Q: What does r2SCAN give for L12 AgAu3 (Pm-3m) (+0.5% biaxial strain in the (001) plane)?
A: The calculated bandgap energy is 0.00 eV.

Task: estimate the HSE06 result for Cd2TiSiO6 (No. 225).
Answer: calculated bandgap energy 2.09 eV

Q: What does PBE+D4 give for LiHgB2C2 (No. 164) (under an applied pressure of 4 GPa)?
A: The calculated bandgap energy is 0.00 eV.

Q: What does rev-vdW-DF2 give for BiCrS2Br2 (No. 25)?
A: The calculated bandgap energy is 0.00 eV.

Task: estimate the PBE result for Cs2HgO2 (No. 139) (under biaxial strain of +2% in the (001) plane).
Answer: calculated bandgap energy 2.10 eV

Q: What does PBEsol give for ZrSeN2S (No. 119)?
A: The calculated bandgap energy is 0.00 eV.

Q: What does PBE0@PBE give for GaAl5N6 (Pm)?
A: The calculated bandgap energy is 5.12 eV.

Task: estimate the LDA result for Sr2NbTiO6 (No. 123).
Answer: calculated bandgap energy 0.00 eV

Q: What does vdW-DF give for ZnSiN2 (zinc silicon nitride) (No. 187)?
A: The calculated bandgap energy is 0.00 eV.

Task: estimate the HSE06 result for Pb2ZrTiO6 (P4/mmm).
Answer: calculated bandgap energy 3.56 eV

Q: What does PBEsol give for EuScMn4P4 (No. 10) (uniaxial strain ∥ [010]: +2.4%, transverse dimensions constant)?
A: The calculated bandgap energy is 0.00 eV.

Task: estimate the HSE03 result for In2AsSb (No. 115).
Answer: calculated bandgap energy 0.00 eV
When InAs0.50Sb0.50 (alloy, zinc blende, F-43m) is measured, the band gap is 0.11 eV (film, 5 K, magneto-infrared transmission).

Task: estimate the HSE06@PBE result for Ca3ZnF8 (No. 65).
Answer: calculated bandgap energy 7.32 eV

Q: What does PBE give for Sc3Al2GaN6 (No. 12)?
A: The calculated bandgap energy is 0.76 eV.

Task: estimate the r2SCAN result for BiTaTe4 (P-6m2).
Answer: calculated bandgap energy 0.00 eV

Q: What does HSE06@PBE give for an atomically thin sheet of GeTe (germanium(II) telluride)?
A: The calculated bandgap energy is 1.15 eV.

Task: estimate the HSE06@PBE result for an atomically thin sheet of In2SeS.
Answer: calculated bandgap energy 2.20 eV

Task: estimate the HSE06 result for a sheet of BiSbSe3.
Answer: calculated bandgap energy 1.12 eV

Q: What does HSE06 give for HfZrSnSiO8 (Pmmm)?
A: The calculated bandgap energy is 3.42 eV.

Q: What does LDA give for In2PAs (No. 122) (uniaxial strain ε = +1.5% along [001])?
A: The calculated bandgap energy is 0.00 eV.

Task: estimate the HSE06 result for an atomically thin sheet of MoPtSe2Te2 (using the ZrPtSe2Te2 cell parameters).
Answer: calculated bandgap energy 0.00 eV

Task: estimate the PBE result for MgZnSe2 (Cm) (+2.4% uniaxial strain along [001], other dimensions held).
Answer: calculated bandgap energy 1.72 eV

Q: What does PBE give for Ti2Mo3Ni (No. 8) (under an applied pressure of 6 GPa)?
A: The calculated bandgap energy is 0.00 eV.

Task: estimate the HSE06@PBE result for ZnSnO3 (zinc tin trioxide) (No. 155).
Answer: calculated bandgap energy 3.00 eV
In the lab, ZnSnO3 (phase not stated) shows a band gap of 3.5 eV (1e+20 carriers per cm³).